PET-OMat-S (machine-learned potential) run on Al5Co4W (P4/mmm, No. 123) finished: atomic volume = 12.4 Å^3/atom
DFT-PBEsol run on Pb2SnTe4Zn (P4/mmm, No. 123), pressure: 0.5 GPa finished: atomic volume = 30.2 Å^3/atom
hybrid DFT (HSE06) run on Cd2S2SeTeZn2 (P4/mmm, No. 123) finished: atomic volume = 21.4 Å^3/atom
optB88-vdW run on CuSiY (P4/nmm, No. 129), pressure: 6 GPa finished: atomic volume = 17.5 Å^3/atom [measured: CuSiY (P63/mmc) at ambient pressure: volume = 18.49 Å³/atom (diffraction)]
DFT-PBEsol run on B4CrFe2Mg (Pmmm, No. 47) finished: a = 2.848 Å, unit cell dimension b = 2.913 Å, lattice constant c = 8.555 Å, crystal density = 5.410 g/cc, ⟨dNN⟩ = 1.961 Å
DFT (r2SCAN) run on La4GeP2Se (P-1) finished: density of electronic states g(E) within roughly 0.4 eV on either side of the Fermi level = 0.271 states/eV per atom, relative energy E_rel (reference: P2/m ordering) = 7.835 meV per atom
HSE03 run on Ru3CoCu6Al2 (Cm) finished: density of electronic states g(E) within roughly 0.4 eV on either side of the Fermi level = 0.382 states/eV per atom, spin polarisation near the Fermi level = -15.46 %, largest local magnetic moment (spin contribution) = 2.229 Bohr magnetons
rVV10 run on C2H4Sb4 (Cc, No. 9) finished: atomic volume = 20.1 Å^3/atom
rVV10 run on Hf2Se6V (P-31m, No. 162) finished: atomic volume = 24.1 Å^3/atom
DFT (r2SCAN) run on Cl3CoCuI (P1, No. 1) (remark: doubtful: it includes the strain energy of another functional's geometry) finished: formation energy from the elements = -0.70 eV atom⁻¹
hybrid DFT (HSE06) run on HgS7Sn3Zn3 (R3m, No. 160) finished: crystal density = 4.382 g/cc, ⟨dNN⟩ = 2.477 Å, a = 3.913 Å, lattice constant c = 83.78 Å, mean Sn-site bond distance (CN = 4) = 2.878 Å
DFT-PBEsol run on Bi2CsKZn2 (P-3m1, No. 164) finished: lowest zone-center optical phonon frequency (negative if imaginary) = 31.80 cm⁻¹
BLYP run on Bi2Ir2O7 (Fd-3m) (remark: doubtful: it includes the strain energy of another functional's geometry) finished: formation energy from the elements = -1.05 eV atom⁻¹
DFT-PBEsol run on Mn3Si (Pm-3n), spins alternating (111) planes finished: crystal density = 7.463 g/cc, ⟨dNN⟩ = 2.269 Å [measured: Mn3Si (low temperature form, Fm-3m): density = 6.71 g/cm³ (pycnometry)]
hybrid DFT (HSE06) run on MgN2Sn (Cm, No. 8) (remark: doubtful) finished: hole eff. mass (directional harmonic avg.) = 0.632 m_e
rVV10 run on C2H8IN (C2/m, No. 12), pressure: 1.5 GPa finished: lowest zone-center optical phonon frequency (negative if imaginary) = 40.79 cm⁻¹